rhombohedral Ti2WCo9 (R3m), neutral titanium-on-cobalt antisite defect (site 1 of 3), 36 atoms per supercell, pure elements as reference
functional: PET-OMat-S (machine-learned potential)
ΔE_f: 0.30 eV

tetragonal Ge2C (110) (I41/amd), 3.7 Å thick
functional: MACE-MPA-0 (machine-learned potential)
surface formation energy: 1.34 J/m^2

trigonal zinc tetracyanidoborate (ZnB2C8N8) (P-3m1), freestanding sheet, 1L nanosheet
functional: HSE06+D3
ionization energy: 10.82 eV

ZrAuAl2 (Cmcm), (001) surface, 13.4 Å film
functional: HISS
calculated band gap: 0.00 eV

tetragonal ScW2Al4 (I4/mmm), zinc incorporated on the aluminum sublattice, site fraction 1/16
functional: r²SCAN
density of states within about 0.4 eV of the Fermi energy: 0.424 states/eV per atom

orthorhombic VIr5 (100) (Cmmm), 7.6 Å thick
functional: GGA-PBEsol
E_vac − E_F: 5.30 eV

V8Co (I4/mmm), (110) surface, 12.3 Å film
functional: GGA-PBEsol
density of states within about 0.2 eV of the Fermi energy: 1.162 states/eV per atom

tetragonal V4Mo5 (110) (I4/mmm), 12.9 Å thick
functional: optB86b-vdW
density of states within about 0.2 eV of the Fermi energy: 0.808 states/eV per atom

hexagonal Mg3Y3PdCu2 (10-10) (P-62m), 12.8 Å thick
functional: SevenNet-0 (machine-learned potential)
surface formation energy: 0.86 J/m^2

monoclinic BaCaZn (C2/m)
functional: r2SCAN+SOC
remark: doubtful: it includes the strain energy of another functional's geometry
formation energy per atom: -0.11 eV atom⁻¹

orthorhombic AuAg4In (010) (Cmmm), 12.5 Å thick
functional: DFT-LDA
remark: doubtful: it includes the strain energy of another functional's geometry
surface formation energy: 1.50 J/m^2

triclinic Sc3In7 (P-1), niobium incorporated on the scandium sublattice (next to 10 In and 2 Sc), site fraction 1/9
functional: r²SCAN
substitutional energy: 1.34 eV

hexagonal La2AuZnSi2 (P-6m2), yttrium incorporated on the lanthanum sublattice, site fraction 1/8
functional: PET-MAD-S 1.6 (machine-learned potential)
substitutional energy: 0.10 eV

TiNb4WC4 (P-1), Mg substituting for Ti, 1 in 4
functional: HSE
remark: doubtful: the cell isn't fully relaxed
density of states within about 0.4 eV of the Fermi energy: 0.275 states/eV per atom

Sr2Ir3AgSn4 (P-4m2), Cu substituting for Ag, 1 in 4
functional: r2SCAN+SOC
density of states within about 0.4 eV of the Fermi energy: 0.578 states/eV per atom

Fe4Rh5Zn (P4/mmm), (110) surface, 8.4 Å film
functional: GGA-PBEsol
density of states within about 0.2 eV of the Fermi energy: 0.738 states/eV per atom
spin polarization around the Fermi energy: -32.24 %
largest local spin magnetic moment μ_spin: 3.231 μ_B

monoclinic Tl2Cu2HfSe4 (C2/m), neutral thallium vacancy, supercell of 27 atoms
functional: r²SCAN
calculated largest gap near E_F: 0.485 eV
calculated energy gap between occupied and unoccupied states: 0.000 eV

tetragonal zinc diarsenide (ZnAs2) (I4122), neutral zinc-on-arsenic antisite defect, 24-atom supercell, Zn-rich conditions
functional: HSE
remark: doubtful: it includes the strain energy of another functional's geometry
ΔE_f: 1.86 eV

rhombohedral BaPdZn2 (R3m), mercury incorporated on the zinc sublattice (site 2 of 2), site fraction 1/16
functional: r²SCAN
substitutional energy: -0.07 eV

monoclinic La2HfO5 (C2/c), neutral hafnium self-interstitial, supercell of 48 atoms
functional: HSE
maximum host-atom displacement: 1.115 Å

rhombohedral palladium monoselenide (PdSe) (R3m), neutral palladium-on-selenium antisite defect, 30-atom supercell, Se-rich conditions
functional: GGA-PBEsol
ΔE_f: 2.44 eV

ZnCdSn2Sb4 (I-4)
functional: MACE-MPA-0 (machine-learned potential)
formation energy per atom: -0.04 eV atom⁻¹

monoclinic GaAl2N3 (100) (C2/m), 18.5 Å thick
functional: r2SCAN+D3(BJ)
calculated minimum vertical band gap: 2.553 eV
measured: GaAl2N3 (alloy, P63mc): band gap 4.87 eV (film, optical transmittance and reflectance)

monoclinic Sn2Si5C (010) (Cm), 7.7 Å thick
functional: DFT-LDA
density of states within about 0.2 eV of the Fermi energy: 0.206 states/eV per atom